{"compound": "CdMg2S4Zn", "space_group": "R3m, #160", "method": "sX-LDA", "calculated direct band gap [eV]": 2.025}
{"compound": "33R-CSi", "system": "-0.5% (11-20) biaxial strain", "measured": "unstrained CSi (P3m1): volume = 10.34 Å³/atom (diffraction)", "method": "r2SCAN", "volume [A^3/atom]": 10.2}
{"compound": "LaCaNi4In2", "space_group": "P-6m2", "method": "PBEsol", "volume [A^3/atom]": 19.2}
{"compound": "BaO3Pd", "space_group": "P6322, #182", "method": "r2SCAN+D3(BJ)", "volume [A^3/atom]": 16.9}